Pb2Au3Sb3O8 [R32, No. 155] / GGA-PBE (remark: doubtful) / enthalpy of formation: -0.6 eV/atom
intermetallic IrCuAl2 [P63mc, No. 186], [1-100] axis strained uniaxially by -2.4% / GGA-PBEsol / lattice constant a: 4.084 Å / c-axis length: 7.804 Å / volumetric mass density: 8.992 g/cc / average nearest-neighbor distance: 2.471 Å / shortest Cu–neighbor distance in the first coordination shell: 2.496 Å / largest Cu–ligand distance in the first coordination shell: 2.753 Å
BaPbZr2O6 (barium lead zirconium oxide) [Pmm2, No. 25], (001)-plane biaxial strain: -3%, cell clamped out of plane / GGA-PBEsol / static k value: 49
HfZr2TiO8 (hafnium zirconium titanium oxide) [I-42m, No. 121], (110)-plane biaxial strain: -1% / r²SCAN / atomic volume: 11 A^3/atom
intermetallic Th2Zn [I4/mcm, No. 140] / SevenNet-0 (machine-learned potential) / enthalpy of formation: -0.2 eV/atom
HgZn3S4 (mercury zinc sulfide) [P3m1, No. 156], (0001)-plane biaxial strain: +1.5% / GGA-PBE (remark: doubtful) / static k value: 12
antifluorite Ag2Te [Fm-3m] / GGA-PBE / atomic volume: 25 A^3/atom [experiment: Ag2Te (P21/c): volume 22.61 Å³/atom (diffraction)]
TiGe2O6 [C222], on the lattice of TiSi2O6 / PW91 / calculated Eg (direct): 4.118 eV